First-principles data

Calculations on InB4P5 (Imm2) with SevenNet-0 (machine-learned potential) yield a formation enthalpy of -0.2 eV/atom.

With r2SCAN meta-GGA, we obtain for GaMn2B6 (R-3m) (at the lattice parameters of Al2GaB6) a calculated energy gap of 0.0 eV.

With HSE06 hybrid DFT, we obtain for Ni2V (Cmcm) (at the lattice parameters of NbNi2) a calculated energy gap of 0.0 eV.

Calculations on GaCuRhCa2 (Imm2) with GAM yield a volume of 22 Å^3/atom.

Calculations on In2Ga4PBi5 (P3m1) with DFT-LDA yield a volume of 30 Å^3/atom.

With DFT (PBEsol), we obtain for chalcopyrite CdGeAs2 (I-42d) (-1.5% uniaxial strain along [110]) (remark: without LO-TO splitting) a highest optical phonon frequency at Γ of 261 cm-1. Measurements on CdGeAs2 (I-42d) find a highest zone-centre phonon of 274 cm⁻¹ (at room temperature, by Raman scattering, on a slice of an ingot).

Calculations on Co3NiSi8 (Pm-3m) (+3% biaxial strain in the (110) plane) with HISS yield a volume of 13 Å^3/atom.

With vdW-DF-cx, we obtain for Ta5TiC6 (P-3m1) a density of states N(E) averaged over approximately E_F ± 0.4 eV of 0.312 states/eV per atom.

Calculations on sodium ozonide (P21) (under an applied pressure of 10 GPa) with optB88-vdW (remark: doubtful: the cells may differ in a second way, such as a distortion that only some of them made, so their differences needn't come from the stated change) yield a volume of 10 Å^3/atom. In experiments on NaO3 (Imm2) at ambient pressure, the volume is 13.33 Å³/atom (diffraction).

With DFT (PBEsol), we obtain for ordered CsO4I0.5Br0.5 (I-4m2) (+1.5% (001) biaxial strain) a strain energy E_s of 0.762 meV/atom and an average in-plane stress (tensile positive) of 0.367 GPa.

With DFT (PBEsol), we obtain for SnCu4Ni (F-43m) a formation enthalpy of 0.1 eV/atom.

Calculations on InSnSb (P63mc) (-1.2% uniaxial strain along [0001]) with HSEsol+SOC yield a calculated energy gap of 0.0 eV.

With DFT-LDA, we obtain for BiNiLa (P63/mmc) a volume of 24 Å^3/atom.

With HSE12, we obtain for AlTi3B (Pm-3m) (remark: without LO-TO splitting) a highest optical phonon frequency at Γ of 750 cm-1.

With DFT (PBEsol), we obtain for PdGa2 (I4/mcm) a B_0 of 113 GPa.

Calculations on CuAu2AsSe4 (I-42m) with HSE06 hybrid DFT yield a lowest Γ-point phonon frequency excluding acoustic modes (imaginary reported as negative) of -26.74 cm-1.

With DFT (PBEsol), we obtain for ordered Na0.5Li0.5CuS (Imm2) a direction-averaged hole mass m_h (harmonic mean) of 0.238 m_0, a G_H of 21.71 GPa, a VRH Young's modulus of 57.44 GPa, a max. Γ phonon freq. (computed cell) of 359.1 cm-1, a NaCuS–LiCuS mixing energy (P63/mmc endmembers as reference) of 18.24 meV/atom and a Poisson's ratio (Hill) of 0.323.

With r2SCAN meta-GGA, we obtain for BaNbNO2 (P4mm) a formation enthalpy of -2.6 eV/atom.

With LDA+SOC, we obtain for Ni2CoFe3 (P4/mmm) a net magnetic moment μ of 1.5 μB per atom.

With MACE-MPA-0 (machine-learned potential), we obtain for NiRu5 (P-6m2) a B_0 of 304 GPa.

With LDA+SOC, we obtain for ordered Zn0.5Hg0.5S0.25Se0.75 (P3m1) a formation enthalpy of -0.4 eV/atom.

Calculations on PdV5 (Cmmm) with MEAM (force field) (remark: doubtful: it relaxed to a cell whose proportions differ from the given one's by over 8%; without LO-TO splitting) yield a highest optical phonon frequency at Γ of 285 cm-1.

Calculations on CdMn2ZrO6 (R3) with HSE06 hybrid DFT yield a highest spin moment of any atom of 4.321 Bohr magnetons.

With TM, we obtain for GaAlP2 (P-4m2) (at 3 GPa) a volume of 20 Å^3/atom.

Calculations on Ta3Nb2Zn (P4/mmm) with r2SCAN meta-GGA yield a crystallographic density D_x of 12.70 g/cm³, a nearest-neighbor distance averaged over all atoms of 2.813 Å, an a-axis length of 3.351 Å, a c of 9.250 Å and an average nearest-neighbor distance at the 14-coordinate Zn site of 2.978 Å.

Calculations on AuMn2C (C2/m) with HSE12 yield a net magnetic moment μ of 1.8 μB per atom.

With MACE-MPA-0+D3(BJ) (machine-learned potential), we obtain for GaAl3GeAs2Se (Cm) a B_0 of 75 GPa.

Calculations on SnMgSe2 (R-3m) with HSE06 hybrid DFT yield a calculated energy gap of 0.8 eV.

Calculations on RbNaCdF6 (P312) with PET-MAD-S 1.6 (machine-learned potential) yield a B_0 of 22 GPa.

With DFT (PBEsol), we obtain for BeBa2N2 (I4/mmm) (remark: doubtful) a relative permittivity ε_r (electronic contribution, averaged over directions) of 6.721 and a long-wavelength refractive index n_∞ averaged over polarisation directions of 2.592.

Calculations on Ru2LaAlGe2 (P4mm) with PET-OMat-S (machine-learned potential) yield a formation enthalpy of -0.5 eV/atom.

Calculations on sodium metaborate (I-42d) with r2SCAN meta-GGA (remark: doubtful) yield a direction-averaged hole mass m_h (harmonic mean) of 1.717 m_0.